1. InGaAlP3 (space group Cmc21): PET-MAD-S 1.6 (machine-learned potential) (remark: without LO-TO splitting) highest phonon wavenumber at q = 0 (without LO–TO splitting) 437 cm⁻¹
2. Rh2CdHg3 (space group Cmmm), -1.5% uniaxial strain along [010]: SCAN DOS near EF (about ±0.2 eV) 0.360 states/eV per atom
3. IrCaB (space group P6̄m2): N12 volume per atom 16 Å³ per atom
4. Ca₂GeSe₃ (space group P3̄m1): DSH calculated smallest valence-to-conduction band gap at the same k-point 2.359 eV
5. Ga4AlN4As (space group I-4m2): r2SCAN+SOC formation enthalpy -0.6 eV atom⁻¹
6. In2AlGaSe4 (space group P1): r2SCAN mean electronic dielectric constant ε∞ 8.640, long-wavelength refractive index n∞ averaged over polarisation directions 2.939
7. TaTi₂N₃ (space group Immm): PET-OMat-S (machine-learned potential) (remark: without LO-TO splitting) highest phonon wavenumber at q = 0 (without LO–TO splitting) 583 cm⁻¹
8. Al₂ZnNiIr₂Ta₃ (space group Amm2): r2SCAN+SOC DOS near EF (about ±0.2 eV) 0.292 states/eV per atom
9. ZnZrO₃ (zinc zirconate) (space group R3̄): PBEsol GH 38.84 GPa, Young's modulus (Voigt–Reuss–Hill average) 108.1 GPa, elastic constant C11 289.4 GPa, elastic constant C12 170.2 GPa, elastic constant C13 99.69 GPa
10. InAl4AsSb4 (space group R3m), on the lattice of InGa4AsSb4: HSE06 calculated smallest valence-to-conduction band gap at the same k-point 0.569 eV
11. RbNaMgO2 (space group C2/c), +3% biaxial strain in the (001) plane: AM05 total energy per atom referenced to zero strain 7.623 meV atom⁻¹, mean in-plane stress σ∥ (positive = tensile) 2.391 GPa
12. Au₅Nb (space group Cmmm): PBEsol DOS near EF (about ±0.2 eV) 0.869 states/eV per atom
13. 3R β-CuCNS, -1% uniaxial strain along [11-20]: r2SCAN static dielectric constant 5
14. MgSrAsBr (space group P4/nmm), on the lattice of BaMgAsBr: r2SCAN (remark: without LO-TO splitting) highest phonon wavenumber at q = 0 (without LO–TO splitting) 259 cm⁻¹
15. KMg4SbBi2 (space group P4/mmm), +2.4% uniaxial strain along [001], other dimensions held: HSE06 lowest optical phonon frequency at Γ (imaginary shown as negative) 40.15 cm⁻¹
16. Mo₂ReS₄SeTe (space group Cm): HSE06+D3(BJ) (remark: doubtful: it includes the strain energy of another functional's geometry) excess enthalpy over a mechanical mixture of Cm Mo₃S₄SeTe and Cm Re₃S₄SeTe 39.17 meV atom⁻¹
17. ZrTiTe4 (space group P2/m), +3.6% shear strain between [010] and [100]: HSE06+D3(BJ) calculated electronic band gap 0.0 eV
18. V₂ZrS₃Se₃ (space group P3m1): r2SCAN+D3(BJ) volume per atom 20 Å³ per atom
19. Al₃Rh₂Mn (space group P4/mmm), -1.5% biaxial strain in the (001) plane: PBEsol (remark: without LO-TO splitting) highest phonon wavenumber at q = 0 (without LO–TO splitting) 408 cm⁻¹
20. TeSe₂ (space group Cmmm): HSE06+D3(BJ) (remark: doubtful: it includes the strain energy of another functional's geometry) relative energy vs. the C2 polymorph 141.7 meV atom⁻¹
21. AuMgBa₂ (space group P3m1): PBEsol (remark: doubtful) average electron speed at the Fermi level 2.170 10⁵ m/s
22. BiInO₂ (space group P6₃/mmc), -3.6% biaxial strain in the (11-20) plane, other dimensions held: r2SCAN DOS near EF (about ±0.2 eV) 0.127 states/eV per atom, total energy per atom referenced to zero strain 44.13 meV atom⁻¹, mean in-plane stress σ∥ (positive = tensile) -12.86 GPa
23. SnSrSSe (space group Pmm2): PBEsol GH 22.03 GPa, Young's modulus (Voigt–Reuss–Hill average) 56.59 GPa, Poisson's ratio (Voigt–Reuss–Hill average) 0.284, longitudinal sound speed in the polycrystalline material 3.893 km/s, aggregate shear-wave velocity VS 2.137 km/s
24. AlCoCuTi (space group F4̄3m): LDA DOS near EF (about ±0.2 eV) 0.879 states/eV per atom, average electron speed at the Fermi level 2.464 10⁵ m/s
25. IrAgCu2 (space group P4/mmm), at 5 GPa: HSE06 calculated electronic band gap 0.0 eV
26. ordered Ba₀.₈Ca₀.₂Se (space group R3̄m): HSE06 (remark: without LO-TO splitting) highest phonon wavenumber at q = 0 (without LO–TO splitting) 215 cm⁻¹
27. SnIrTiLi (space group F4̄3m), on the lattice of LiHfIrSn: PBEsol static dielectric constant 37
28. RuSF (space group P3m1): rVV10 formation enthalpy -0.9 eV atom⁻¹
29. AgCuIn2Te4 (space group I-42m), +2% biaxial strain in the (001) plane: r2SCAN+D3(BJ) total energy per atom referenced to zero strain 3.767 meV atom⁻¹, mean in-plane stress σ∥ (positive = tensile) 0.938 GPa
30. MgZn3Te4 (space group P-43m), +3% biaxial strain in the (110) plane, other dimensions held: evGW0@r2SCAN calculated electronic band gap 2.3 eV; vs measured: unstrained MgZn3Te4 (alloy, F-43m): band gap 2.4 eV (UV-vis-NIR transmittance)
31. Hg₄Mg₂Se₅S (space group Cm): r2SCAN lowest optical phonon frequency at Γ (imaginary shown as negative) 21.91 cm⁻¹
32. FeRhSi2 (space group P4/mmm): LDA (remark: doubtful: it includes the strain energy of another functional's geometry) formation enthalpy -0.6 eV atom⁻¹